Calculations on ZrAu (P4/mmm) with DFT (r2SCAN) yield a shear modulus of elasticity of 40 GPa and a Young modulus of 108 GPa.
With DFT (r2SCAN), we obtain for a (10-11) slab of La3AgSnS7 (P63) (remark: may be polar) a surface energy σ of 0.67 J/m2.
Calculations on LaRuGe3 (I4mm) with DFT (r2SCAN) yield a heat of formation of -0.66 eV per atom.
Calculations on Co4Al3Si (P4/mmm) with DFT (r2SCAN) yield a ρ_calc of 6.45 g/cm³, an energy above the convex hull of competing phases of 13 meV per atom, a cohesive energy per atom of 4.81 eV per atom and a DOS at EF of 0.29 per eV per atom.
With r2SCAN+rVV10, we obtain for γ-MoC (P-6m2) a bulk modulus B of 370 GPa.
With RPBE, we obtain for a (011) slab of In5Sn6 (C2/m) a workfunction of 3.84 eV.
Calculations on Sm8Pd7TlSb16 (I-4m2) with DFT (PBEsol) yield an atomic volume of 23.5 Å3/atom.
Calculations on Hf7Cu10 (Cmce) with DFT (r2SCAN) yield a heat of formation of -0.19 eV per atom.
Calculations on a (11-20) slab of SrZrTeO6 (P312) (against: InP) with DFT (r2SCAN) yield a semilocal ionisation potential IP = E_vac − EV of 7.64 eV, a semi-local DFT electron affinity (EA) of 4.18 eV, a conduction band offset relative to InP (semilocal DFT) of 0.16 eV, a semilocal valence band offset (hole barrier) from InP of 2.27 eV and a lower of the electron and hole injection barriers from InP in non-hybrid DFT of 0.16 eV.
With DFT (r2SCAN), we obtain for LiAgAl2Se4 (I-4) an Eb (hydrogenic donor) of 54.2 meV, an effective Bohr radius of a hydrogenic donor of 17.4 Å and a total (electronic + ionic) dielectric constant ε0 for screening of a point charge of 7.6.
With DFT (r2SCAN), we obtain for the neutral rhodium vacancy (V_Rh) in ScHfRh2 (Fm-3m) (Rh-rich) a defect formation energy of 2.00 eV.
With r2SCAN+rVV10, we obtain for the neutral indium vacancy (V_In) in RbInTe (Cmcm) a vacancy-induced change in total magnetic moment of 0.00 μB.
Calculations on Ca2CuGa (P21/m) with r2SCAN+rVV10 yield a heat of formation of -0.29 eV per atom.
Calculations on a (01-15) slab of Sc3Fe7B2 (R-3m) with DFT (r2SCAN) yield a workfunction of 3.71 eV.
With DFT (r2SCAN), we obtain for Pb2HgO2(SO4) (P-1) a calculated energy gap of 3.12 eV.
Experiment gives SrY2O4 (Pnma) a band gap of 6.1 eV (vacuum-ultraviolet reflectance). With an optimally tuned hybrid with spin-orbit coupling, we obtain for CaFe2O4-type SrY2O4 a calculated energy gap of 6.19 eV.
With DFT (r2SCAN), we obtain for Ba3IrO5 (Immm) a calculated energy gap of 0.28 eV.
With HSEsol, we obtain for Bi15Sc16TaS48 (R3) an atomic volume of 23.0 Å3/atom.
Calculations on YPdGa5 (P4/mmm) with DFT (r2SCAN) yield a ρ_calc of 7.02 g/cm³, an energy above the convex hull of competing phases of 25 meV per atom, a cohesive energy per atom of 3.73 eV per atom and a DOS at EF of 0.34 per eV per atom.
With DFT (r2SCAN), we obtain for a (310) slab of Nb3Ga2 (P4/mbm) a surface energy σ of 2.40 J/m2.
Calculations on LuTaN2 (P63/mmc) with DFT (r2SCAN) yield an atomic volume of 11.6 Å3/atom.
With r2SCAN+rVV10, we obtain for the (102) surface of Pb3Si (P-4m2) (remark: perhaps lowered by a distortion) a surface energy σ of 0.39 J/m2.
With the study of doping limits (r2SCAN+rVV10, against HSE06's band edges), we obtain for AgHg2GaSe4 (I-42m) an n-type pinning energy below the CBM of -0.34 eV and a p-type doping limit above the VBM of 0.36 eV.
With DFT (r2SCAN), we obtain for Cu2InS3 (Fdd2) a net spin moment of 0.00 Bohr magnetons per atom.